Simulation summary

Task: estimate the PET-MAD-S 1.6 (machine-learned potential) result for trigonal ordered Cd0.5Zn0.5Se in P3m1.
Answer: formation enthalpy -0.79 eV per atom

Q: What does DFT-PBE give for monoclinic ordered Li3LaCSe0.5S0.5 in Cm?
A: The formation enthalpy is -0.61 eV per atom.

Task: estimate the DFT-PBEsol result for monoclinic ordered GaP0.25As0.5Sb0.25 in Pm.
Answer: formation enthalpy -0.24 eV per atom

Task: estimate the AM05 result for BaSrTi2O6 in Fm-3m.
Answer: formation enthalpy -3.11 eV per atom

Task: estimate the PET-OMat-S (machine-learned potential) result for rhombohedral ordered FeNiAs0.5P0.5 in R-3m.
Answer: formation enthalpy -0.27 eV per atom

Task: estimate the PBE+D3(BJ) result for rhombohedral ordered InAl0.5Ga0.5O3 in R3.
Answer: formation enthalpy -1.99 eV per atom

Q: What does PBE+D3 give for rock-salt NaCl in Fm-3m (remark: doubtful: it includes the strain energy of another functional's geometry)?
A: The formation enthalpy is -1.97 eV per atom.
Experiment gives NaCl (Fm-3m) a formation enthalpy of -411 kJ/mol, or -2.13 eV/atom (298 K, bomb calorimetry).

Task: estimate the PET-OMat-S (machine-learned potential) result for rhombohedral Co2Ni3Cu2 in R3m.
Answer: formation enthalpy 0.03 eV per atom

Task: estimate the MACE-MPA-0 (machine-learned potential) result for monoclinic ordered Hf0.5Ti0.5Se2 in Pc.
Answer: formation enthalpy -1.03 eV per atom

Task: estimate the r2SCAN+rVV10 result for a nanosheet of monoclinic ordered Mo0.5W0.5Te2 in C2/m (1 layer).
Answer: formation enthalpy -0.11 eV per atom

Q: What does PW91 give for monoclinic ordered Cd0.8Zn0.2Se0.8S0.2 in Cm?
A: The formation enthalpy is -0.65 eV per atom.

Task: estimate the PBEsol+D3 result for Sn3S2Se4 in Cm (remark: doubtful: it includes the strain energy of another functional's geometry).
Answer: formation enthalpy -0.42 eV per atom

Task: estimate the DFT (LDA) result for 2H-SnS2 in P-3m1 (remark: doubtful: it includes the strain energy of another functional's geometry).
Answer: formation enthalpy -0.52 eV per atom
In the lab, it shows a formation enthalpy of -154 kJ/mol, or -0.532 eV/atom (298 K).

Q: What does rev-vdW-DF2 give for a nanosheet of monoclinic PbCdBr4 in P2/m (1 layer)?
A: The formation enthalpy is -1.04 eV per atom.

Q: What does r2SCAN+D3(BJ)-ATM give for monoclinic ordered Hf0.5Zr0.5SnS4 in Pm?
A: The formation enthalpy is -1.21 eV per atom.

Q: What does PET-OMAD-S (machine-learned potential) give for monoclinic Pb6TeSe2S3 in C2/m?
A: The formation enthalpy is -0.50 eV per atom.

Task: estimate the MACE-MPA-0 (machine-learned potential) result for AuInSb in Amm2 (remark: doubtful: it relaxed to a cell whose proportions differ from the given one's by over 8%).
Answer: formation enthalpy -0.11 eV per atom

Q: What does SevenNet-0 (machine-learned potential) give for HfPbGeSiO8 in P-1?
A: The formation enthalpy is -2.04 eV per atom.

Task: estimate the DFT-r2SCAN result for TaTiCo6Al4 in Pmm2 (remark: doubtful: it includes the strain energy of another functional's geometry).
Answer: formation enthalpy -0.48 eV per atom

Q: What does TPSS give for monoclinic In3Ga3TeSe5 in Pm (remark: doubtful: it includes the strain energy of another functional's geometry)?
A: The formation enthalpy is -0.38 eV per atom.

Task: estimate the DFT-PBEsol result for hexagonal TaW2Mo2N5 in P-6m2 (remark: doubtful: it includes the strain energy of another functional's geometry).
Answer: formation enthalpy -0.56 eV per atom

Task: estimate the DFT-PBEsol result for CuPt-ordered GaP0.5As0.5.
Answer: formation enthalpy -0.35 eV per atom

Q: What does DFT (LDA) give for Th4O4Se3S in I4mm (remark: doubtful: it includes the strain energy of another functional's geometry)?
A: The formation enthalpy is -3.21 eV per atom.

Q: What does PBE+D3(BJ) give for a nanosheet of monoclinic MoReSe4 in C2/m (1 layer)?
A: The formation enthalpy is -0.29 eV per atom.

Task: estimate the PET-MAD-S 1.6 (machine-learned potential) result for Ta2AsP in Imm2.
Answer: formation enthalpy -0.82 eV per atom

Task: estimate the DFT-PBE result for monoclinic SnPb2Mg3Se6 in C2/m.
Answer: formation enthalpy -0.84 eV per atom

Task: estimate the rVV10 result for A15 Nb3Al (remark: doubtful: it includes the strain energy of another functional's geometry).
Answer: formation enthalpy -0.17 eV per atom
Measurements on it find a formation enthalpy of -77 kJ/mol (powder, 298 K, Knudsen effusion vapour pressure).

Task: estimate the PBE+D3(BJ) result for a nanosheet of Janus SnSSe in P3m1 (1 layer).
Answer: formation enthalpy -0.35 eV per atom

Q: What does DFT-PBE give for tetragonal ordered PbHf0.25Zr0.75O3 in I4mm (remark: doubtful: it includes the strain energy of another functional's geometry)?
A: The formation enthalpy is -2.50 eV per atom.

Task: estimate the DFT-PBE result for orthorhombic Na2In3Sn3 in Pmmm.
Answer: formation enthalpy -0.10 eV per atom

Q: What does AM05 give for monoclinic IrSe2 in C2/m (remark: doubtful: it includes the strain energy of another functional's geometry)?
A: The formation enthalpy is -0.32 eV per atom.

Task: estimate the DFT-PBEsol result for monoclinic Ta4Ti2NbVB8 in C2/m.
Answer: formation enthalpy -0.57 eV per atom